First-principles data

- CdZn2O3 in Imm2, +1.5% biaxial strain in the (001) plane: r²SCAN calculated smallest direct gap 0.515 eV
- Sc2GaAlN4 in Cm, -1.5% biaxial strain in the (001) plane: CHGNet 0.3.0 (machine-learned potential) ΔE vs. the undeformed cell 4.015 meV atom⁻¹, mean in-plane normal stress in the tension-positive convention -4.308 GPa
- h-BN in P6_3/mmc, under +1.8% shear between [1-100] and [11-20]: HSE06@PBE calculated smallest direct gap 4.860 eV [experimental value: BN (hexagonal (h-BN), P63/mmc): smallest direct gap 6.4 eV (film, 300 K, photocurrent spectroscopy)]
- GeO2 in C2/c: GGA-PBEsol (remark: without LO-TO splitting) highest-frequency Γ mode without LO–TO splitting 1041 cm^-1 [experimental value: GeO2 (rutile-type, P42/mnm): highest zone-centre phonon 873 cm⁻¹ (300 K, micro-Raman spectroscopy)]
- Mn2HgTe3 in I-4m2: r²SCAN (remark: not the ground state) magnetic moment per atom 1.67 μB/atom
- TaSiC2 in Pm: revPBE density of electronic states g(E) within roughly 0.4 eV on either side of the Fermi level 0.342 states/eV per atom
- fcc Cu: GGA-PBE cell volume per atom 11.9 A^3/atom [experimental value: volume 11.83 Å³/atom (diffraction)]
- KInHf2Se6 in Amm2, at 2 GPa: PET-OMat-S (machine-learned potential) (remark: doubtful: the cell's symmetry or starting geometry may have kept it from a lower structure) cell volume per atom 28.2 A^3/atom
- ZnSc2O4 spinel: optB88-vdW electron band mass 0.47 m₀
- Sc2In3BN6 in Cm: PET-OMat-S (machine-learned potential) formation energy per atom -0.52 eV per atom
- K4CdP2 in R-3m: revPBE+D3(BJ) cell volume per atom 34.9 A^3/atom
- Fe6Co6PtNi in P4mm, +1% (100) biaxial strain: PET-OMat-S (machine-learned potential) ΔE vs. the undeformed cell 0.980 meV atom⁻¹, mean in-plane normal stress in the tension-positive convention 1.386 GPa
- Na2PtO2 in Immm, +1.5% uniaxial deformation along [001]: HSE calculated smallest direct gap 3.306 eV
- Pb2ZrSnO6 in Pmm2, +1% (001) biaxial strain: GGA-PBE cell volume per atom 14.7 A^3/atom
- rock-salt NbN: GGA-PBEsol density of electronic states g(E) within roughly 0.2 eV on either side of the Fermi level 0.479 states/eV per atom, avg. Fermi velocity vF 8.446 10⁵ m/s
- L10 MnPd in P4/mmm, +4.5% shear strain between [100] and [001]: GGA-PBEsol density of electronic states g(E) within roughly 0.4 eV on either side of the Fermi level 0.492 states/eV per atom, maximum local spin moment 3.671 μ_B, ΔE vs. the undeformed cell 9.249 meV atom⁻¹, shear stress 4.802 GPa [experimental value: unstrained MnPd (CuAuI type, P4/mmm): ordered moment 4.4 μB (for Mn, 298 K, neutron diffraction)]
- SiO2 in Ima2, +1% (001) biaxial strain: GGA-PBEsol ρ_calc 1.796 g cm⁻³, average nearest-neighbour interatomic distance 1.628 angstrom, minimum first-shell distance around Si 1.623 angstrom, distance from Si to its farthest first-shell neighbor 1.637 angstrom, out-of-plane strain normal to (001) 0.278 % [experimental value: unstrained SiO2 (phase not stated): density 2.65 g/cm³ (crystalline)]
- Al2TaNbO8 in Cm, -0.75% (001) biaxial strain: GGA-PBE electron band mass 1.51 m₀
- HfZrW2Si2 in P-62m: GGA-PBE formation energy per atom -0.53 eV per atom
- PtNiGe2 in Pmn21, +1% biaxial strain in the (001) plane: WC cell volume per atom 15.1 A^3/atom
- B20 NiSi in P213, -4.5% uniaxial strain along [111]: GGA-PBE ΔE vs. the undeformed cell 13.45 meV atom⁻¹, uniaxial normal stress (compression negative) -7.553 GPa
- InGa3Se3S in P3m1: vdW-DF calculated smallest direct gap 0.823 eV
- Gd2Au2GaP in P-6m2, at 8 GPa: GGA-PBEsol volume change -7.405 %
- In2TeS in Ima2, at 2 GPa: PET-OMat-S (machine-learned potential) cell volume per atom 28.1 A^3/atom